Calculated properties

When MgCl2 (P63mc) is calculated with HSE06+D3(BJ), the V/N is 21.4 Å³/atom. In the lab, MgCl2 (P-3m1) shows a volume of 22.68 Å³/atom (diffraction).
We ran PBEsol on rhombohedral Al4P2AsSb (R3m) ((0001) biaxial strain, ε = +1.5%) and found that its V/N is 23.6 Å³/atom.
When tetragonal Al2SbBi (I-42d) is calculated with r2SCAN+rVV10, the V/N is 30.5 Å³/atom.
When Mg4TaNbN6 (Cm) (+0.8% biaxial strain in the (100) plane) is calculated with r2SCAN, the V/N is 13.3 Å³/atom.
When tetragonal scandium monotelluride (ScTe) (P4/nmm) is calculated with HISS, the V/N is 26.0 Å³/atom. As measured, ScTe (P63/mmc) has a volume of 24.71 Å³/atom (293 K, diffraction).
When Cs2SrMnBr6 (P-3m1) is calculated with HSE06, the V/N is 40.1 Å³/atom.
We ran r2SCAN+rVV10 on BaAl2 (Fd-3m) and found that its V/N is 25.4 Å³/atom.
When In5GaP2Bi4 (C2) is calculated with r2SCAN+SOC, the V/N is 32.7 Å³/atom.
We ran r2SCAN on hexagonal aluminium antimonide (AlSb) (P63/mmc) and found that its V/N is 23.4 Å³/atom. Measurements on AlSb (F-43m) find a volume of 28.86 Å³/atom (diffraction).
We ran HSE12s+SOC on orthorhombic GaInAl2N4 (Amm2) and found that its V/N is 11.7 Å³/atom.
We ran HSE06 on Cs3CuF6 (P-1) (at 2 GPa) and found that its V/N is 19.8 Å³/atom.
When monoclinic BiZnMgK3O6 (C2) is calculated with PET-OMat-S (machine-learned potential), the V/N is 14.3 Å³/atom.
When 2H-copper(I) aluminate is calculated with rigid-ion Morse (force field), the V/N is 9.8 Å³/atom. Measurements on it find a volume of 9.99 Å³/atom (diffraction).
When monoclinic LiYCaS3 (C2/m) is calculated with r2SCAN, the V/N is 21.2 Å³/atom.
When rhombohedral HgMg3O4 (R-3m) is calculated with r2SCAN, the V/N is 10.5 Å³/atom.
When CuPt-ordered Ga2PAs is calculated with MACE-MPA-0 (machine-learned potential), the V/N is 22.2 Å³/atom.
We ran HSE06 on rhombohedral Zn2Cd2CaSe5 (R3m) and found that its V/N is 27.7 Å³/atom.
We ran PET-OMAD-S (machine-learned potential) on Mg3Ir2RhGa3 (P-62m) and found that its V/N is 15.3 Å³/atom.
When monoclinic NbMg2O3 (C2/m) is calculated with r2SCAN, the V/N is 10.0 Å³/atom.
We ran r2SCAN on tetragonal Zn3MoTi2 (P4/mmm) and found that its V/N is 14.8 Å³/atom.
When trigonal ZnHg2Mg3S6 (P3m1) is calculated with HISS+SOC, the V/N is 22.9 Å³/atom.
We ran PBEsol on cubic digold sulfide (Au2S) (Pn-3m) (+0.8% [111] uniaxial strain) and found that its V/N is 24.0 Å³/atom. In the lab, unstrained Au2S (Pn-3m) shows a volume of 21.09 Å³/atom (diffraction).
We ran PET-MAD-S 1.6 (machine-learned potential) on Cs3KAu2AsP (Pm) and found that its V/N is 34.5 Å³/atom.
When hexagonal Zr2S (P63/mmc) (+0.75% [0001] uniaxial strain) is calculated with GFN1-xTB (tight binding), the V/N is 24.9 Å³/atom.